Calculations on hexagonal Zr3Co2PdAl3 intermetallic (P-62m, no. 189) with r²SCAN-L yield an average volume per atom of 16.3 Å^3/atom.
With PBEsol, we obtain for tetragonal Sr2TcO4 (strontium technetium oxide) (I4/mmm, no. 139) an average volume per atom of 13.4 Å^3/atom.
Calculations on hexagonal BaCuBi intermetallic (P63/mmc, no. 194) with MACE-MPA-0 (machine-learned potential) yield an average volume per atom of 30.9 Å^3/atom. When BaCuBi (P63/mmc) is measured, the volume is 30.43 Å³/atom (diffraction).
Calculations on Nb2O5 (P-1) (at 12 GPa) with HSE06+D3 yield an average volume per atom of 10.4 Å^3/atom. In experiments on Nb2O5 (C2/c) at ambient pressure, the volume is 11.91 Å³/atom (diffraction).
With rVV10, we obtain for Sb2PTe3 (Cm) (-0.5% uniaxial strain along [001]) an average volume per atom of 31.6 Å^3/atom.
Calculations on rhombohedral MgS4Te2Zn5 (R3, no. 146) with r2SCAN yield an average volume per atom of 22.9 Å^3/atom.
Calculations on Co3B2 (P4/mbm) (at 6 GPa) with PBEsol yield an average volume per atom of 7.9 Å^3/atom.
Calculations on tetragonal Au5Zn3 intermetallic (P4/mmm, no. 123) (under 5 GPa pressure) with PET-OMat-S (machine-learned potential) yield an average volume per atom of 16.0 Å^3/atom.
With r²SCAN+D3(BJ)-ATM, we obtain for In8As7Sb (P-4m2) an average volume per atom of 28.9 Å^3/atom.
Calculations on orthorhombic C3Ge2PbSi4 (Imm2, no. 44) with LDA yield an average volume per atom of 15.9 Å^3/atom.
Calculations on La6In2C (Fm-3m) (at 1.5 GPa) with PBEsol yield an average volume per atom of 27.7 Å^3/atom.
With AM05, we obtain for orthorhombic BrF3PdTl2 (Amm2, no. 38) an average volume per atom of 22.9 Å^3/atom.
Calculations on LaAgIn4Ga2 (P4/mmm) with r2SCAN yield an average volume per atom of 23.8 Å^3/atom.
Calculations on Ti2ZrMoSe8 (C2/m) (+1.5% biaxial strain in the (100) plane) with rVV10 yield an average volume per atom of 23.5 Å^3/atom.
With PBEsol, we obtain for trigonal SrTa2O6 (strontium tantalum oxide) (P-31m, no. 162) (+1.2% (10-10) biaxial strain) an average volume per atom of 14.5 Å^3/atom. Measurements on unstrained SrTa2O6 (Pnma) find a volume of 13.12 Å³/atom (diffraction).
With PBEsol, we obtain for SrNiH6 (R-3m) an average volume per atom of 8.9 Å^3/atom.
Calculations on Ba2Ir3O8 (C2/m) (-1.2% biaxial strain in the (001) plane) with PBEsol yield an average volume per atom of 14.7 Å^3/atom.
With PBEsol, we obtain for tetragonal BaMgBiF (barium magnesium bismuth fluoride) (P4/nmm, no. 129) an average volume per atom of 26.3 Å^3/atom.
Calculations on trigonal PbZnTe2 (lead zinc telluride) (P3m1, no. 156) with LDA yield an average volume per atom of 34.7 Å^3/atom.
With r2SCAN, we obtain for monoclinic MgCd2Sc6Pb3 intermetallic (C2/m, no. 12) an average volume per atom of 22.8 Å^3/atom.
With r2SCAN, we obtain for rhombohedral In2Tl2Al3Bi7 intermetallic (R3m, no. 160) an average volume per atom of 36.5 Å^3/atom.
Calculations on monoclinic Cd2CsNa2O4Rb (C2, no. 5) (+1.2% (001) biaxial strain) with PBEsol yield an average volume per atom of 18.6 Å^3/atom.
Calculations on hexagonal MgPbSSe (P-6m2, no. 187) (+0.8% (0001) biaxial strain) with SCAN yield an average volume per atom of 23.6 Å^3/atom.
Calculations on Hf3InO (Cmcm) (-1.5% biaxial strain in the (001) plane) with MACE-MPA-0 (machine-learned potential) yield an average volume per atom of 17.3 Å^3/atom.
Calculations on orthorhombic Mg2O5Te (Cmcm, no. 63) with PBEsol yield an average volume per atom of 12.2 Å^3/atom.
Calculations on tetragonal Cl4OTe (I4/m, no. 87) with r²SCAN+rVV10 yield an average volume per atom of 23.5 Å^3/atom.
With SevenNet-l3i5 (machine-learned potential), we obtain for hexagonal C2SSbZr4 (P-6m2, no. 187) an average volume per atom of 17.0 Å^3/atom.
With PBEsol, we obtain for tetragonal AsCaCuF (P4/nmm, no. 129) an average volume per atom of 16.0 Å^3/atom.
Calculations on ZnCdHg3S2Te3 (Pm) (-0.5% biaxial strain in the (001) plane) with Stillinger-Weber (force field) yield an average volume per atom of 28.5 Å^3/atom.
Calculations on monoclinic Ga2MgSe3Te (C2, no. 5) with PET-OMat-S (machine-learned potential) yield an average volume per atom of 28.1 Å^3/atom.
With PBEsol, we obtain for tetragonal MgCdY6In4 intermetallic (P4/mmm, no. 123) an average volume per atom of 25.5 Å^3/atom.
Calculations on cubic LiBa2RuO6 (lithium barium ruthenium oxide) (Fm-3m, no. 225) with N12 yield an average volume per atom of 12.8 Å^3/atom.